SG4 predicts that ordered Rb0.5K0.5Se3 (C2/m) has an average volume per atom of 30.6 Å^3/atom.
r²SCAN gives TaWZr2C4 (P2/m) a calculated band gap of 0.00 eV.
TM gives Ba4Co2Ag2CN (I4/mmm) an average volume per atom of 23.7 Å^3/atom.
r2SCAN+rVV10 predicts that NiWO4 (P2/c) (biaxially strained by -0.75% in the (010) plane) (remark: not the ground state) has a largest atomic spin magnetic moment of 1.666 Bohr magnetons, an energy relative to the unstrained structure of 1.115 meV per atom and a mean biaxial stress (tension positive) of -2.300 GPa. In experiments on NiWO4 (P2/c), the ordered moment is 2.25 μB (for Ni, by neutron diffraction, on a single crystal).
AM05 predicts that InAl3N3P (Amm2) has an average volume per atom of 13.7 Å^3/atom.
PET-OMAD-S (machine-learned potential) predicts that CsK2Sb (Fm-3m) has a polycrystalline P-wave velocity of 2.688 km s⁻¹, a shear sound speed (polycrystalline) of 1.600 km s⁻¹ and a θ_D^el of 155.7 K.
PET-OMat-S (machine-learned potential) predicts that NbAgAu3 (Cm) has an E_form of 0.00 eV/atom.
PBEsol predicts that Cu2Pt3 (P-3m1) has a direction-averaged ω_p of 5.315 eV, an unscreened plasma energy in the basal plane of 5.040 eV, a Drude plasma energy ħω_p along the c axis of 5.826 eV, a direction-averaged resistivity scaling figure of merit (ρ_0λ) of 7.293 10⁻¹⁶ Ω m², a product of resistivity and electron mean free path in the ab plane of 8.305 10⁻¹⁶ Ω m² and a bulk resistivity × MFP, c direction of 5.864 10⁻¹⁶ Ω m².
r2SCAN0 gives HgHfBr6 (R-3) a calculated band gap of 3.43 eV.
HISS+SOC predicts that ordered In0.25Ga0.25Al0.5P0.5Sb0.5 (Pm) has a H_V (empirical estimate) of 6.078 GPa, a polycrystalline P-wave velocity of 5.287 km s⁻¹, a shear sound speed (polycrystalline) of 3.011 km s⁻¹ and a θ_D^el of 338.8 K.
HSE06 gives L12 FePt3 (+3% [110] uniaxial strain, lateral dimensions fixed) (remark: not the ground state) a lowest zone-center optical phonon frequency (negative if imaginary) of 96.14 cm⁻¹.
r²SCAN gives CaSc3N (Pm-3m) an E_form of -0.50 eV/atom.